First-principles data

Calculations on hexagonal HfSiC<sub>2</sub> (#186) with PET-OMAD-S (machine-learned potential) yield a Hill shear modulus of 56.22 GPa, a VRH Young's modulus of 151.4 GPa, an elastic modulus C<sub>11</sub> of 270.9 GPa, an elastic modulus C<sub>12</sub> of 107.4 GPa, an elastic modulus C<sub>13</sub> of 103.0 GPa and an elastic modulus C<sub>33</sub> of 320.1 GPa.
With GFN1-xTB (tight binding), we obtain for cubic LiPd<sub>7</sub> (#225) a Hill shear modulus of 22.35 GPa, a VRH Young's modulus of 63.29 GPa, an elastic modulus C<sub>11</sub> of 145.3 GPa, an elastic modulus C<sub>12</sub> of 116.1 GPa, an elastic modulus C<sub>44</sub> of 29.70 GPa and a Hill-averaged Poisson ratio of 0.416.
Calculations on rock-salt InN (in the HfN lattice) with GGA-PBE yield a Hill shear modulus of 130.2 GPa, a VRH Young's modulus of 335.6 GPa, an elastic modulus C<sub>11</sub> of 438.2 GPa, an elastic modulus C<sub>12</sub> of 177.8 GPa and an elastic modulus C<sub>44</sub> of 130.3 GPa.
With GGA-PBE, we obtain for hexagonal InAlSe<sub>3</sub> (#194) (in the InAlS<sub>3</sub> lattice) a Hill shear modulus of 15.86 GPa, a VRH Young's modulus of 45.62 GPa, an elastic modulus C<sub>11</sub> of 139.2 GPa, an elastic modulus C<sub>12</sub> of 137.5 GPa and an elastic modulus C<sub>13</sub> of 81.78 GPa.
With GGA-PBE, we obtain for zinc-blende GaN a Hill shear modulus of 101.6 GPa, a VRH Young's modulus of 254.7 GPa, an elastic modulus C<sub>11</sub> of 252.8 GPa, an elastic modulus C<sub>12</sub> of 131.3 GPa and an elastic modulus C<sub>44</sub> of 143.5 GPa. Experiment gives it a C11 of 285 GPa (4.7 K, picosecond acoustics). Experiment gives GaN (F-43m) a Young's modulus of 293 GPa (film, Berkovich nanoindentation), a C12 of 149 GPa (film, 515 nm, 295 K, surface Brillouin scattering) and a C44 of 157.7 GPa (film, 515 nm, 295 K, surface Brillouin scattering). Experiment gives GaN (P63mc) a shear modulus of 118 GPa.
Calculations on tetragonal Pb<sub>2</sub>TeS (#123) with rev-vdW-DF2 yield a Hill shear modulus of 26.02 GPa, a VRH Young's modulus of 65.07 GPa, an elastic modulus C<sub>11</sub> of 77.69 GPa, an elastic modulus C<sub>12</sub> of 44.56 GPa, an elastic modulus C<sub>13</sub> of 8.35 GPa and an elastic modulus C<sub>33</sub> of 113.2 GPa.
Calculations on cubic In<sub>2</sub>PAs (#216) with MACE-MPA-0 (machine-learned potential) yield a Hill shear modulus of 24.12 GPa, a VRH Young's modulus of 63.84 GPa, an elastic modulus C<sub>11</sub> of 79.22 GPa, an elastic modulus C<sub>12</sub> of 50.94 GPa and an elastic modulus C<sub>44</sub> of 34.48 GPa.
Calculations on tetragonal Ni<sub>2</sub>SO (#123) with PET-MAD-S 1.6 (machine-learned potential) yield a Hill shear modulus of 53.29 GPa, a VRH Young's modulus of 144.5 GPa, an elastic modulus C<sub>11</sub> of 230.5 GPa, an elastic modulus C<sub>12</sub> of 141.2 GPa, an elastic modulus C<sub>13</sub> of 114.9 GPa and an elastic modulus C<sub>33</sub> of 298.5 GPa.
Calculations on SnSi7 (P-43m) (on the lattice of Si7Ge) with PET-OMat-S (machine-learned potential) yield a Hill shear modulus of 49.69 GPa, a VRH Young's modulus of 127.8 GPa, an elastic modulus C<sub>11</sub> of 147.0 GPa, an elastic modulus C<sub>12</sub> of 75.26 GPa, an elastic modulus C<sub>44</sub> of 61.81 GPa and a Hill-averaged Poisson ratio of 0.285.
With PET-OMAD-S (machine-learned potential), we obtain for tetragonal YTaAg<sub>3</sub>Ga<sub>3</sub> (#115) a Hill shear modulus of 40.91 GPa, a VRH Young's modulus of 107.9 GPa, an elastic modulus C<sub>11</sub> of 135.7 GPa, an elastic modulus C<sub>12</sub> of 69.78 GPa, an elastic modulus C<sub>13</sub> of 85.30 GPa and an elastic modulus C<sub>33</sub> of 141.4 GPa.
Calculations on trigonal CdHgZnSe<sub>3</sub> (#156) with Stillinger-Weber (force field) yield a Hill shear modulus of 25.53 GPa, a VRH Young's modulus of 66.69 GPa, an elastic modulus C<sub>11</sub> of 100.7 GPa, an elastic modulus C<sub>12</sub> of 42.25 GPa, an elastic modulus C<sub>13</sub> of 35.80 GPa and an elastic modulus C<sub>33</sub> of 89.07 GPa.
Calculations on trigonal Se (#152) with DFT-LDA yield a Hill shear modulus of 28.16 GPa, a VRH Young's modulus of 70.12 GPa, an elastic modulus C<sub>11</sub> of 65.48 GPa, an elastic modulus C<sub>12</sub> of 18.33 GPa, an elastic modulus C<sub>13</sub> of 41.77 GPa and an elastic modulus C<sub>33</sub> of 113.4 GPa. In experiments on it, the shear modulus is 9.2 GPa (hexagonal, 300 K, Voigt-Reuss-Hill average of measured single-crystal constants), the Young's modulus is 23.4 GPa (trigonal, isotropic value calculated from elastic data), the C11 is 18.7 GPa (hexagonal, single crystal, 300 K), the C12 is 7.1 GPa (hexagonal, single crystal, 300 K), the C13 is 25.2 GPa (trigonal, single crystal, 298 K) and the C33 is 76.1 GPa (trigonal, single crystal, 298 K).
With SevenNet-l3i5 (machine-learned potential), we obtain for Pd2RuCoGe2 (P-6m2) a Hill shear modulus of 23.33 GPa, a VRH Young's modulus of 67.50 GPa, an elastic modulus C<sub>11</sub> of 255.8 GPa, an elastic modulus C<sub>12</sub> of 235.4 GPa, an elastic modulus C<sub>13</sub> of 147.6 GPa and an elastic modulus C<sub>33</sub> of 324.9 GPa.
With rVV10, we obtain for trigonal GeBi<sub>2</sub>Sb<sub>2</sub>Te<sub>7</sub> (#164) a Hill shear modulus of 22.09 GPa, a VRH Young's modulus of 55.02 GPa, an elastic modulus C<sub>11</sub> of 72.69 GPa, an elastic modulus C<sub>12</sub> of 18.25 GPa and an elastic modulus C<sub>13</sub> of 24.88 GPa.
With GGA-PBE, we obtain for rhombohedral InAlO<sub>3</sub> (#155) a Hill shear modulus of 83.67 GPa, a VRH Young's modulus of 218.3 GPa, an elastic modulus C<sub>11</sub> of 330.0 GPa, an elastic modulus C<sub>12</sub> of 157.4 GPa and an elastic modulus C<sub>13</sub> of 108.2 GPa.
With r2SCAN+D3(BJ), we obtain for rhombohedral AlBAs<sub>2</sub> (#160) a Hill shear modulus of 65.73 GPa, a VRH Young's modulus of 159.8 GPa, an elastic modulus C<sub>11</sub> of 175.3 GPa, an elastic modulus C<sub>12</sub> of 41.74 GPa and an elastic modulus C<sub>13</sub> of 43.75 GPa.